We ran HSE06 on Ba₂SiP₄ (I4̄2d) and found that its calculated smallest direct band-gap energy Eg,dir is 1.94 eV.
We ran r²SCAN on the (011) surface of Li2Se2O7 (P-1) and found that its surface formation energy is 0.22 J m⁻².
We ran r2SCAN+rVV10 on Ir2SiO7 (P2221) and found that its average volume per atom is 11.2 Å^3/atom.
When CdSn2As2 (R-3m) is calculated with r2SCAN+rVV10 (remark: with spin-orbit coupling), the decomposition energy (negative if stable) is 43 meV atom⁻¹.
We ran r2SCAN+rVV10 on a (110) slab of HgInSbTe (Cmmm) and found that its ionisation energy is 4.90 eV.
We ran r2SCAN+U on KFeSiO₄ (Cc) and found that its crystallographic density Dx is 2.91 g/cm³ and its decomposition energy (negative if stable) is -13 meV atom⁻¹.
When Cr23C6-type Ni₂₃B₆ is calculated with GGA-PBEsol, the average volume per atom is 9.4 Å^3/atom. Experimentally, it has a volume of 10.74 Å³/atom (diffraction).
When InB (P1̄) is calculated with r²SCAN, the crystallographic density Dx is 5.95 g/cm³, the crystal binding energy relative to isolated atoms is 4.25 eV/atom and the DOS(EF) is 0.22 per eV per atom.
We ran r2SCAN+rVV10 on Pd5As3 (P4/ncc) and found that its crystallographic density Dx is 9.98 g/cm³, its decomposition energy (negative if stable) is 123 meV atom⁻¹, its crystal binding energy relative to isolated atoms is 4.19 eV/atom and its DOS(EF) is 0.43 per eV per atom.
When ordered Hf₀.₅Zr₀.₅Co₂Si (P1̄) is calculated with r²SCAN, the calculated band gap is 0.00 eV.
When MnFeF6 (C2/c) is calculated with HSE06, the maximum on-site magnetic moment is 4.11 μ_B, the magnetization is 0.00 T and the E(lowest non-FM order) − E(FM) is -55 meV per magnetic atom.
When Ca₂SBr₂ (P3̄m1) is calculated with r2SCAN+rVV10, the total magnetic moment per atom is 0.00 μ_B/atom.
When PrZn₃WN₅ (P2₁) is calculated with r²SCAN, the crystallographic density Dx is 7.21 g/cm³ and the decomposition energy (negative if stable) is 97 meV atom⁻¹.
We ran r2SCAN+rVV10 on LaAgSb₂O₅ (P2₁) and found that its total magnetic moment per atom is 0.00 μ_B/atom.
We ran HSE06 on Zn₂PN₃ (Cc) and found that its calculated smallest direct band-gap energy Eg,dir is 4.07 eV.
We ran r2SCAN+U on a (103) slab of SrHoCuFeO₅ (P4mm) (remark: may be polar) and found that its surface formation energy is 1.16 J m⁻².
When ordered Ba₀.₅Sr₀.₅TcO₃ (P4/mmm) is calculated with HSE06, the total magnetic moment per atom is 0.00 μ_B/atom.
When B₂₈C₃ (P1) is calculated with r²SCAN, the average volume per atom is 7.2 Å^3/atom.
We ran r²SCAN on Ca₂PdZrO₆ (P2₁/c) and found that its crystallographic density Dx is 5.10 g/cm³, its decomposition energy (negative if stable) is 27 meV atom⁻¹ and its crystal binding energy relative to isolated atoms is 5.72 eV/atom.
We ran r²SCAN on SrSnC (P6₃/mmc) and found that its average volume per atom is 27.3 Å^3/atom.
When a (112̄1) slab of ScMnSi (P6̄2m) is calculated with r²SCAN, the surface formation energy is 1.59 J m⁻².
When AgNiPS₄ (I4/mcm) is calculated with r2SCAN+rVV10, the crystallographic density Dx is 3.94 g/cm³, the decomposition energy (negative if stable) is 134 meV atom⁻¹ and the crystal binding energy relative to isolated atoms is 3.65 eV/atom.
When Co2VO5 (C2/m) is calculated with r2SCAN+U, the enthalpy of formation is -1.69 eV/atom.
We ran r2SCAN+U on SrLa2CoO6 (P21) and found that its enthalpy of formation is -2.85 eV/atom.
We ran r²SCAN on Sc₂AlN₃ (Pmn2₁) and found that its crystallographic density Dx is 3.93 g/cm³, its decomposition energy (negative if stable) is 79 meV atom⁻¹ and its crystal binding energy relative to isolated atoms is 6.25 eV/atom.
When NaCaGd₂Y₃O₅Br₂Cl₄ (Cm) is calculated with HSE06, the maximum on-site magnetic moment is 6.89 μ_B, the magnetization is 0.00 T and the E(lowest non-FM order) − E(FM) is -22 meV per magnetic atom.
We ran r2SCAN+rVV10 on Zn₂AlO₂(AsO₄) (P2₁/m) and found that its crystallographic density Dx is 5.39 g/cm³, its decomposition energy (negative if stable) is 110 meV atom⁻¹ and its crystal binding energy relative to isolated atoms is 4.67 eV/atom.
We ran r2SCAN+rVV10 on Pt₂F₇ (C2/c) and found that its total magnetic moment per atom is 0.00 μ_B/atom.
We ran r2SCAN+U on Cu₂Sc₂O₅ (P2₁/m) and found that its maximum on-site magnetic moment is 0.62 μ_B, its magnetization is 0.00 T and its E(lowest non-FM order) − E(FM) is -30 meV per magnetic atom.
We ran r²SCAN on Li₄Mn₄CN₂S (Pnc2) and found that its maximum on-site magnetic moment is 2.96 μ_B, its magnetization is 0.00 T and its E(lowest non-FM order) − E(FM) is -159 meV per magnetic atom.
We ran r²SCAN on SrCaSc₂O₅ (P2₁/m) and found that its average volume per atom is 12.9 Å^3/atom.
When Nb₈Fe₇IrSb₈ (Imm2) is calculated with r²SCAN, the enthalpy of formation is -0.07 eV/atom.